DFT results

## C20H18F4N2NiO6 (space group P-1)
r2SCAN+rVV10 results
remark: without LO-TO splitting
top zone-centre optical mode: 3237 1/cm

## Hf-Sn compound HfSn (space group P213)
r2SCAN meta-GGA results
remark: without LO-TO splitting
top zone-centre optical mode: 191 1/cm

## cubic double perovskite strontium aluminum niobate
r2SCAN meta-GGA results
remark: without LO-TO splitting
top zone-centre optical mode: 849 1/cm

## strontium niobium oxide Sr3Nb2O7 (space group I4/mmm)
r2SCAN meta-GGA results
remark: has imaginary modes; without LO-TO splitting
top zone-centre optical mode: 621 1/cm

## strontium lanthanum telluride SrLa2Te4 (space group Cmcm)
r2SCAN+rVV10 results
remark: has imaginary modes; without LO-TO splitting
top zone-centre optical mode: 158 1/cm

## barium calcium zinc antimonide BaCaZnSb2 (space group Cmc21)
r2SCAN+rVV10 results
remark: without LO-TO splitting
top zone-centre optical mode: 232 1/cm

## magnesium iron chromium oxide Mg14FeCrO16 (space group Pmmm)
r2SCAN+U results
remark: has imaginary modes; without LO-TO splitting
top zone-centre optical mode: 642 1/cm

## hafnium titanium platinum antimonide HfTi2Pt4Sb4 (space group I-42m)
r2SCAN meta-GGA results
remark: without LO-TO splitting
top zone-centre optical mode: 264 1/cm

## C3H10Mn2N2Se2 (space group Cmc21)
r2SCAN+rVV10 results
remark: without LO-TO splitting
top zone-centre optical mode: 3371 1/cm

## strontium bismuth platinum oxide SrBi2PtO6 (space group R3)
r2SCAN meta-GGA results
remark: has imaginary modes; without LO-TO splitting
top zone-centre optical mode: 641 1/cm

## Gd2ReO5 (space group P4/n)
r2SCAN meta-GGA results
remark: without LO-TO splitting
top zone-centre optical mode: 780 1/cm

## AgZn(SO4)2 (space group C2/m)
PBEsol+U results
remark: without LO-TO splitting
top zone-centre optical mode: 1155 1/cm

## C6H4LiNO3 (space group C2/c)
r2SCAN+rVV10 results
remark: without LO-TO splitting
top zone-centre optical mode: 3223 1/cm

## barium lanthanum copper telluride BaLaCuTe3 (space group Cmcm)
r2SCAN+rVV10 results
remark: without LO-TO splitting
top zone-centre optical mode: 155 1/cm

## niobium aluminum nitride Nb3Al2N (space group P4132)
r2SCAN meta-GGA results
remark: without LO-TO splitting
top zone-centre optical mode: 605 1/cm

## tungsten cobalt phosphide WCoP2 (space group P63/mmc)
r2SCAN meta-GGA results
remark: without LO-TO splitting
top zone-centre optical mode: 398 1/cm

## manganese molybdenum fluoride MnMoF5 (space group C2/c)
r2SCAN+U results
remark: without LO-TO splitting
top zone-centre optical mode: 604 1/cm

## Ba3GeO4 (space group Pmn21)
r2SCAN meta-GGA results
remark: has imaginary modes; without LO-TO splitting
top zone-centre optical mode: 635 1/cm

## strontium magnesium gallium nitride SrMg2Ga2N4 (space group Cm)
r2SCAN meta-GGA results
remark: without LO-TO splitting
top zone-centre optical mode: 724 1/cm

## wurtzite-stannite copper cadmium germanium selenide
r2SCAN meta-GGA results
remark: without LO-TO splitting
top zone-centre optical mode: 269 1/cm
experiment: highest zone-centre phonon 277 cm⁻¹ (powder, 295 K, micro-Raman)

## CsMnF4·2H2O (space group C2/c)
r2SCAN+U results
remark: without LO-TO splitting
top zone-centre optical mode: 3464 1/cm

## Cs2MoSe4 (space group Pnma)
r2SCAN+rVV10 results
remark: without LO-TO splitting
top zone-centre optical mode: 366 1/cm

## LuTiO3Cl (space group C2/m)
r2SCAN meta-GGA results
remark: without LO-TO splitting
top zone-centre optical mode: 765 1/cm

## EuSnSbO6 (space group P312)
r2SCAN meta-GGA results
remark: without LO-TO splitting
top zone-centre optical mode: 667 1/cm